First-principles data

Task: estimate the DFT (LDA) result for BaTaNbO6 (Cm) (-0.75% uniaxial strain along [001]).
Answer: calculated Eg^dir 3.525 eV

Q: What does BEEF-vdW give for HgAu2ZnGa (P3m1)?
A: The DOS within ~0.2 eV of EF is 0.349 states/eV per atom.

Q: What does DFT-PBEsol give for CaMgZn2Al (I-4m2) (-1.5% biaxial strain in the (001) plane)?
A: The average volume per atom is 20.0 Å³/atom.

Task: estimate the DFT-PBEsol result for ordered MnHgSe0.5Te1.5 (P3m1) (remark: not the ground state).
Answer: DOS within ~0.2 eV of EF 0.206 states/eV per atom, spin polarization near EF -53.86 %, Hill-averaged shear modulus GH 11.31 GPa, isotropic Young's modulus in the Voigt–Reuss–Hill (VRH) scheme 31.21 GPa, single-crystal elastic constant C11 59.03 GPa and single-crystal elastic constant C12 37.48 GPa

Task: estimate the DFT-r2SCAN result for W (P6/mmm) (remark: without LO-TO splitting).
Answer: highest optical phonon frequency at Γ 165 1/cm

Task: estimate the DFT-HSE06 result for YAlN2 (P3m1) (-1.5% biaxial strain in the (10-10) plane).
Answer: calculated Eg^dir 3.569 eV

In experiments on Cd0.8Zn0.2O (alloy, Fm-3m), the optical gap is 2.52 eV (film, Optical gap).
Q: What does DFT (LDA) give for ordered Cd0.8Zn0.2O (I4)?
A: The calculated VBM–CBM gap is 0.00 eV.

Task: estimate the SevenNet-l3i5 (machine-learned potential) result for Ta2RhAl3 (P6_3/mmc).
Answer: Hill-averaged shear modulus GH 59.29 GPa, isotropic Young's modulus in the Voigt–Reuss–Hill (VRH) scheme 158.8 GPa, single-crystal elastic constant C11 240.0 GPa, single-crystal elastic constant C12 123.3 GPa, single-crystal elastic constant C13 118.9 GPa and single-crystal elastic constant C33 277.0 GPa